Simulation summary

Formula; Symmetry; Case; expt.; Method; Average volume per atom [Å3/atom]
ordered Sn0.5Ge0.5O2; I41md; -; -; r2SCAN0; 10.4
Hg1 O2; Pa-3; at 15 GPa; Hg1 O2 (Pbca) at ambient pressure: volume 14.62 Å³/atom (diffraction); PBEsol; 12.2
Ba3Ti2S7; I4/mmm; -; -; HSE06; 24.0
hexagonal La2O3; -; +1.5% uniaxial strain along [11-20]; unstrained La2O3 (Ia-3): volume 18.62 Å³/atom (diffraction); optB88-vdW; 16.6
Mn3 Nb2 V1; P4/mmm; -; -; PBEsol; 13.1
Zn3S2Te; Imm2; -; -; PBEsol; 21.8
Br1 F3 Na4; Pm-3m; -; -; PET-MAD-S 1.6 (machine-learned potential); 16.8
Ir2 Mo1 Ti3; Cmmm; -0.5% biaxial strain in the (001) plane; -; r2SCAN+SOC; 14.9
O4 Pb1 Sr3; Amm2; -; -; SevenNet-0 (machine-learned potential); 18.1
Cd1 P4 S1 Tl4; R3m; at 1 GPa; -; LDA; 25.9
Al1 In1 O3; R3m; at 6 GPa; -; PBEsol; 10.6
ordered CdSe0.5S0.5; Cmmm; -; -; GAM; 30.6
scheelite-type PbMoO4; -; -; volume 14.90 Å³/atom (diffraction); LDA; 14.1
Ca1 Pt3 Sr1 Zn1; R3m; +0.75% uniaxial strain along [1-100]; -; PBEsol; 18.7
K1 Li1 Na1 P1; R3m; -; -; r2SCAN; 26.4
Bi1 Mg2 N1; R-3m; -; -; PET-OMat-S (machine-learned potential); 18.0
Ag2 Pd3 Pt3; P2/m; -; -; HSE06; 15.5
P1 Rh1 Zr2; Amm2; -; -; HSE06; 17.5
ordered PbHg2Se1.5S1.5; P1; +1% biaxial strain in the (001) plane; -; PET-OMAD-S (machine-learned potential); 29.2
BaCaNi; P21/m; +2% uniaxial strain along [100]; -; r2SCAN; 35.6
KRhF6; R-3; -; -; PBEsol; 14.8
K2 S1; Pnma; -; K2 S1 (Fm-3m): volume 33.65 Å³/atom (diffraction); PBEsol; 29.8
Ag2ZnSnS4; I-42m; +1% biaxial strain in the (110) plane; -; vdW-DF3-opt1; 22.7
tetragonal LaC2; I4/mmm; -; volume 16.95 Å³/atom (diffraction); HISS; 17.0